First-principles data

- Sr2Pd4Zn5 (Fmmm): r²SCAN width of hyperbolic range 0.00 eV, mean interband ε2 from 800 to 2500 nm 39
- ZnMn2O4 (No. 8): r2SCAN+U electron mass (along b) 0.99 m_e, electron mass (at 14° from the normal to the bc plane) 1.7 m_e, electron mass (at 14° from c) 3.3 m_e
- FeB12H12 (P-1): r2SCAN+rVV10 electron mass (at 5° from b) 19 m_e, electron mass (at 4° from [10−1]) 37 m_e
- Hg3ZrSe2Cl6 (No. 164): r2SCAN+rVV10 mean Bader charge (Hg) 0.59 e, mean Bader charge (Zr) 2.45 e, mean Bader charge (Se) -0.15 e, mean Bader charge (Cl) -0.65 e
- MgZn12 (No. 139): r²SCAN shear modulus 24.3 GPa, Young's modulus 66.4 GPa, Poisson ratio 0.37, density 6.89 g/cm³, hydrostatic bulk modulus 83.4 GPa, universal anisotropy index 0.10
- MgNb2Rh3Bi3 (No. 9): r²SCAN bulk modulus 131 GPa
- CaMgNi4 (F-43m): r²SCAN magnetisation 0.19 T, spin polarisation at Fermi level -46 %
- Mg2Ag5Ga5 (C2/m): r²SCAN states at the Fermi level per eV per atom of its element (Ag 4d) 0.062, states at the Fermi level per eV per atom of its element (Ga 4s) 0.12, states at the Fermi level per eV per atom of its element (Ga 4p) 0.41
- Pd4GaBi (No. 53): r²SCAN field gradient Vzz (Ga) -9.22 ×10²¹ V/m², field gradient's asymmetry (Ga) 0.55, quadrupole coupling size (Ga) 38.1 MHz, highest NQR line (Ga) 20.0 MHz, field gradient Vzz (Bi) 35.2 ×10²¹ V/m², field gradient's asymmetry (Bi) 0.65
- K3ErSi3O8(OH)2 (No. 62): r²SCAN bulk over shear modulus 1.78, longitudinal sound speed 5.37 km/s, transverse sound speed 3.05 km/s, mean sound speed 3.39 km/s, Debye temperature 422 K, minimum lattice thermal conductivity 1.1 W/(m K)
- Zr3Mn2Ag (No. 123): r2SCAN + spin-orbit coupling spin magnetisation 0.49 T
- Sc4IrIn3 (No. 123): r²SCAN absorption of a small sphere in water (400 to 700 nm) 15 μm²/μm³, absorption of a small sphere in water (700 to 1350 nm) 6.6 μm²/μm³
- ZnNi4O8 (No. 166): r2SCAN+U elastic constant (C11) 319 GPa, elastic constant (C12) 95.2 GPa, elastic constant (C13) 58.9 GPa, elastic constant (C33) 155 GPa, elastic constant (C44) 33.9 GPa, elastic constant (C14) -2.7 GPa
- wurtzstannite Cu2ZnSnS4: r²SCAN electrons per atom (filled shells, Sn 5p) 2.0, electrons per atom (filled shells, S 3p) 4.9, band centre from the valence band top (filled shells, S 3p) -4.21 eV
- WCrMn2Fe2Al2 (No. 115): r²SCAN electrons per atom (filled shells, Fe 3d) 6.7, band centre from the Fermi level (filled shells, Fe 3d) -2.95 eV, electrons per atom (filled shells, Al 3p) 2.7, band centre from the Fermi level (filled shells, Al 3p) -3.62 eV
- RbNaSeO4 (No. 173): r²SCAN nearest neighbours (Se–O) 1.64 Å, nearest neighbours (Na–O) 2.19 Å, nearest neighbours (Rb–O) 3.00 Å
- Sr3YFe2O8 (Cm): r2SCAN+U mean Bader basin volume (Sr) 16.0 Å³, mean Bader basin volume (Y) 13.2 Å³, mean Bader basin volume (Fe) 7.0 Å³, mean Bader basin volume (O) 13.6 Å³
- PbSn2Se2S (No. 42): r2SCAN+rVV10 electron mass (along b) 0.15 m_e, electron mass (along a) 0.16 m_e, electron mass (along c) 0.17 m_e
- Nd2ScRhO6 (No. 14): r²SCAN volume 13 Å³/atom
- Ag2InGaTe4 (No. 121): GW (G₀W₀@HSE06) theoretical least direct gap 0.88 eV, quasiparticle weight at valence top 0.76, quasiparticle weight at conduction bottom 0.78; vs measured: AgGa0.5In0.5Te2 (alloy, I-42d): band gap = 1.14 eV (film, optical absorption)
- RbLiTeO4 (No. 82): r²SCAN electrons per atom (filled shells, O 2p) 5.1, band centre from the valence band top (filled shells, O 2p) -1.17 eV
- Ti2Ir2Sn (No. 127): r²SCAN plasma frequency 2.44 eV, rms Fermi velocity 4.72 ×10⁵ m/s, resistivity times mean free path 41.8 ×10⁻¹⁶ Ω m², lowest plasma frequency 2.28 eV, highest plasma frequency 2.51 eV, resistivity times mean free path along best axis 41.2 ×10⁻¹⁶ Ω m²
- Sr2Zn4Sn3Bi (No. 115): r²SCAN absorption of a small sphere in water (400 to 700 nm) 11 μm²/μm³, absorption of a small sphere in water (700 to 1350 nm) 5.4 μm²/μm³
- ZrW2Fe9 (No. 166): r²SCAN site moments (Zr) -0.46 μB, site moments (W) -0.12 μB
- Cu(OH)Cl (P21/c): r2SCAN+rVV10 bulk over shear modulus 2.36, longitudinal sound speed 4.58 km/s, transverse sound speed 2.38 km/s, mean sound speed 2.67 km/s, Debye temperature 342 K, minimum lattice thermal conductivity 0.96 W/(m K)
- C13H17NO3 (No. 2): r2SCAN+rVV10 electrons per atom (filled shells, N 2p) 3.7, band centre from the valence band top (filled shells, N 2p) -5.56 eV
- Tl2ZnSnSe4 (I-42m): r2SCAN+rVV10 electron density of states mass 0.42 m_e, effective density of conduction states at 300 K 6.7e+18 per cm³, distance to the next conduction band 1.23 eV, hole mass 0.53 m_e, hole density of states mass 0.76 m_e, effective density of valence states at 300 K 1.7e+19 per cm³
- Pt8Cu2In (No. 12): r²SCAN unscreened plasma energy of free electrons 3.36 eV, least unscreened plasma energy over polarisations 3.19 eV, plasmonic quality −ε1/ε2 at 633 nm 0.53, sunlight absorbed by an opaque piece 31 %, daylight through a 10 nm film 17 %, width of hyperbolic range 0.00 eV
- NbPd12Al3 (P4/mmm): r²SCAN interband ε2 (0.5 eV) 53, interband ε2 (0.75 eV) 39, interband ε2 (1 eV) 34, interband ε2 (1.25 eV) 36, interband ε2 (1.5 eV) 39, interband ε2 (2 eV) 35
- Cs2GaTiBr6 (Immm): r2SCAN+U+rVV10 band centre from the valence band top (filled shells, Ti 3d) -1.99 eV, electrons per atom (filled shells, Br 4p) 5.5, band centre from the valence band top (filled shells, Br 4p) -2.40 eV
- La4PtSn (No. 11): r²SCAN mean Bader basin volume (La) 29.4 Å³, mean Bader basin volume (Pt) 35.7 Å³, mean Bader basin volume (Sn) 46.7 Å³
- YFe4In (No. 216): r²SCAN net moment 1.7 μB/atom